Calculated properties

1. orthorhombic CeRu3Si2 [No. 66]: r2SCAN average volume per atom 16 Å^3/atom
2. monoclinic Rb3Li2CrTe4 [No. 11]: r2SCAN total magnetic moment per atom 0.3 μB/atom
3. KFeTeO6 [Imma]: r2SCAN+rVV10 average volume per atom 13 Å^3/atom
4. orthorhombic Cs2Pt3S4 [No. 69]: r2SCAN total magnetic moment per atom 0.0 μB/atom
5. Mg2PN3 [Cmc21]: r2SCAN density 3.12 g/cm3, cohesive energy Ec 4.65 eV/atom
6. Sr2FeWO6 [P4cc]: r2SCAN+U density 6.55 g/cm3, formation energy with respect to competing phases 65 meV atom⁻¹
7. tetragonal TiNi6Sb [No. 123]: r2SCAN density 9.04 g/cm3, formation energy with respect to competing phases 24 meV atom⁻¹, cohesive energy Ec 4.67 eV/atom, electronic DOS g(EF) 0.45 per eV per atom
8. monoclinic CuHgO2 [No. 14]: r2SCAN calculated minimum direct band gap 1.10 eV
9. orthorhombic Cs2ZnCl2F2 [No. 62]: r2SCAN+rVV10 calculated E_gap 5.5 eV
10. γ-gallium selenide [No. 160]: r2SCAN formation energy from the elements -0.7 eV/atom; vs experiment: GaSe (phase not stated): formation enthalpy = -35 kcal/mol (298 K, combustion calorimetry)
11. tetragonal LiOsWO6 [No. 113]: r2SCAN+U average volume per atom 11 Å^3/atom
12. hexagonal Ta2VFe3 [No. 194]: r2SCAN total magnetic moment per atom 0.0 μB/atom
13. hexagonal CaMo3N6 [No. 193]: HSE06 calculated E_gap 0.0 eV
14. rhombohedral BaCd(CO3)2 [No. 148]: r2SCANh formation energy from the elements -2.0 eV/atom
15. cubic LiRu2Si [No. 225]: r2SCAN formation energy from the elements -0.3 eV/atom
16. trigonal CsAu3Te2 [No. 164]: r2SCAN+rVV10 density 8.14 g/cm3, cohesive energy Ec 3.25 eV/atom
17. elpasolite Na2LiAlH6, compare: elements: LDA volume V calculated within the local density approximation (LDA) 9.19 Å^3/atom, energy of formation ΔEf (DFT-LDA) -0.337 eV/atom
18. orthorhombic ordered Cd0.5Zn0.5S [No. 26]: r2SCAN+rVV10 average volume per atom 22 Å^3/atom
19. tetragonal TlGaF4 [No. 140]: HSE06 calculated E_gap 5.3 eV
20. rhombohedral KCrSe2 [No. 160]: r2SCAN density 4.38 g/cm3, formation energy with respect to competing phases 7 meV atom⁻¹, cohesive energy Ec 3.47 eV/atom
21. orthorhombic AuInTe2 [No. 72]: r2SCAN+rVV10 formation energy with respect to competing phases 7 meV atom⁻¹
22. hexagonal Eu3Pt3Si2P [No. 189]: r2SCAN+rVV10 average volume per atom 21 Å^3/atom
23. tetragonal NaMnF4 [No. 109]: r2SCAN density 3.27 g/cm3, formation energy with respect to competing phases 19 meV atom⁻¹, cohesive energy Ec 4.24 eV/atom
24. monoclinic Rb3Nb2AsSe11 [No. 9]: HSE06 calculated minimum direct band gap 2.02 eV
25. PdV2S4 [I-4m2]: r2SCAN calculated E_gap 0.0 eV
26. monoclinic AcICl3 [No. 11]: r2SCAN+rVV10 formation energy from the elements -2.3 eV/atom
27. rhombohedral Ba3Ho4O9 [No. 146]: HSE06 average volume per atom 17 Å^3/atom; vs experiment: volume = 16.86 Å³/atom (diffraction)
28. cubic Fr2LiIr(CN)6 [No. 225]: HSE06 calculated E_gap 6.5 eV
29. monoclinic Ge5Sb2Te5 [No. 8]: r2SCAN+D4 formation energy from the elements 0.0 eV/atom
30. V2O5 [Fdd2]: r2SCAN calculated E_gap 3.2 eV; vs experiment: V2O5 (Pmmn): band gap = 2.2 eV
31. triclinic Li8V9O12(AsO4)7 [No. 1]: r2SCAN+U formation energy from the elements -2.1 eV/atom
32. monoclinic Y2Te3 (yttrium(III) telluride) [No. 11]: r2SCAN+rVV10 average volume per atom 35 Å^3/atom